Simulation summary

[r2SCAN+rVV10] AgTa2F12 (101) (space group P-1): surface energy per unit area = 0.20 J/m2
[spin-polarised G0W0@HSE06 (with PBEsol+U's spin-orbit coupling added)] Li3FeO3 (space group Pnma): conduction band edge spin splitting (HSE06+G0W0 with SOC) = 0.00 eV, fundamental gap from one-shot GW on top of HSE06 including spin–orbit effects = 5.65 eV, energy of the lowest unoccupied d state above the CBM (G0W0 on HSE06, with SOC) = 0.00 eV
[hybrid DFT (HSE06)] SrV2O5 (space group Pmmn): calculated E_g^dir = 3.37 eV, mass density = 4.15 g/cc, signed distance to the hull of all other phases (positive above) = -22 meV/atom
[r2SCAN+U] 2H-copper(I) chromite: bulk modulus B = 170 GPa; vs observed: CuCrO2 (R-3m): bulk modulus 156.7 GPa (powder, high-pressure X-ray diffraction)
[DFT (r2SCAN)] zinc-blende boron nitride: G-modulus = 403 GPa, E = 901 GPa; vs observed: shear modulus 405 GPa (cubic (c-BN)), Young's modulus 909 GPa (cubic (c-BN))
[the RPA on the bulk modulus (on r2SCAN's orbitals)] Hf2TaGe2 (space group P4/mbm): B_0 (RPA) = 169 GPa
[DFT (r2SCAN)] NdTiGe (space group P4/nmm) (remark: 4f moments left out; the magnetic order is undecided): magnetic moment per atom = 0.55 μB per atom
[r2SCAN+U] 9R-barium manganese trioxide (space group R-3m): enthalpy of formation = -2.54 eV atom⁻¹
[AFQMC on the volume (with the RPA's size correction)] MgZn3Se4 (space group I-42m): B_0 (AFQMC) = 61.4 GPa, V_AFQMC = 23.50 Å³/atom, relative AFQMC correction to the equilibrium volume = -0.4 %
[r2SCAN+U] FeVMoO7 (space group P-1): volume per atom = 14.4 Å³/atom; vs observed: volume 14.30 Å³/atom (153 K, diffraction)
[DFT (r2SCAN)] MnGaAl (001) (space group Amm2): surface energy per unit area = 1.37 J/m2
[DFT (r2SCAN)] ScGa7N8 (space group Cm): magnetic moment per atom = 0.00 μB per atom
[DFT (r2SCAN)] Sr5Br8Cl2 (space group P4/n): enthalpy of formation = -2.52 eV atom⁻¹
[DFT (r2SCAN)] Cu13Ga2 (space group P-1), (112) surface: surface energy per unit area = 1.42 J/m2
[hybrid DFT (HSE06)] Cd3MnTe4 (space group Pmm2): calculated E_g^dir = 1.93 eV
[DFT (r2SCAN)] BeZnSi2P4 (102) (space group I-42m): ionization potential (IP) = 5.68 eV
[AFQMC on cohesion (against r2SCAN)] BaSrNBr (space group R3m): ΔE_coh (AFQMC − DFT) = -0.08 eV atom⁻¹
[DFT (r2SCAN)] SrAlSiN3 (010) (space group Cc): ionization potential (IP) = 3.23 eV
[G0W0 with spin-orbit coupling] BiInS (space group C2/m): calculated band gap = 0.44 eV
[DFT (r2SCAN)] BeZnSn2As4 (space group I-4): mass density = 5.35 g/cc, signed distance to the hull of all other phases (positive above) = 5 meV/atom
[DFT (r2SCAN)] NbGaGe (110) (space group Fdd2): surface energy per unit area = 1.66 J/m2
[r2SCAN+rVV10] Zr5Sn3B (space group P63/mcm): calculated band gap = 0.00 eV
[DFT (r2SCAN)] CuZn2GaTe4 (space group I-42m): G-modulus = 27 GPa, E = 68 GPa
[DFT (r2SCAN)] Sc4SbTe4 (space group C2/m): magnetic moment per atom = 0.00 μB per atom